First-principles data

tetragonal GdCmV2O8 (space group I-4m2, No. 119); r²SCAN; volume 14.0 Å³ per atom
monoclinic Yb(O2)F2 (space group C2/m, No. 12); r²SCAN+rVV10; volume 12.3 Å³ per atom
tetragonal PrGdCu2O2S2 (space group P4mm, No. 99); r²SCAN; volume 16.1 Å³ per atom
rhombohedral Zr3Ir4 (space group R-3, No. 148); r²SCAN; volume 17.4 Å³ per atom
NaCu6Se4 (space group R-3m); r²SCAN; volume 17.7 Å³ per atom
tetragonal RbCoOsP2 (space group I-4m2, No. 119); r²SCAN; volume 20.2 Å³ per atom
MgInVS4 (space group Imma); r²SCAN; volume 20.9 Å³ per atom
tetragonal La3Rh2B2N3 (space group I4/mmm, No. 139); r²SCAN; volume 15.0 Å³ per atom
trigonal Y2CuSiI2 (space group P3m1, No. 156); r²SCAN+rVV10; volume 27.2 Å³ per atom
Ba2CaAmO6 (space group P21/c); r²SCAN; volume 16.1 Å³ per atom
Cs7Co4F15 (space group P21/c); r²SCAN+U; volume 19.3 Å³ per atom
triclinic H2S·2HF (space group P1, No. 1); r²SCAN+rVV10; volume 12.7 Å³ per atom
orthorhombic CaY2Ge4O12 (space group Cmme, No. 67); r²SCAN; volume 13.4 Å³ per atom
orthorhombic LaRh2In5 (space group Immm, No. 71); r²SCAN; volume 22.6 Å³ per atom
monoclinic Ba2PdGe2 (space group C2/m, No. 12); r²SCAN; volume 29.1 Å³ per atom
orthorhombic TiRuSi (space group Pnma, No. 62); r²SCAN; volume 14.4 Å³ per atom; vs measured: TiRuSi (Ima2): volume 14.16 Å³/atom (diffraction)